Computed values

DFT-PBEsol gives manganese zirconium titanium oxide (Mn2ZrTiO6) (R3) a calculated band gap of 1.35 eV.

PBE0 predicts that wurtzite CdTe (P63mc) (started as wurtzite) has a calculated band gap of 2.15 eV. In experiments on CdTe (P63mc), the band gap is 1.47 eV (film, UV-Vis absorption).

HSE06@PBE predicts that Ga8TeSe7 (P3m1) (-2.4% biaxial strain in the (0001) plane, other dimensions held) has a calculated band gap of 0.97 eV.

DFT-PBEsol predicts that wurtzite gallium(III) nitride (+3% biaxial strain parallel to (11-20), zero out-of-plane strain) has a calculated band gap of 1.36 eV. Measurements on unstrained GaN (wurtzite, P63mc) find a band gap of 3.4 eV (optical).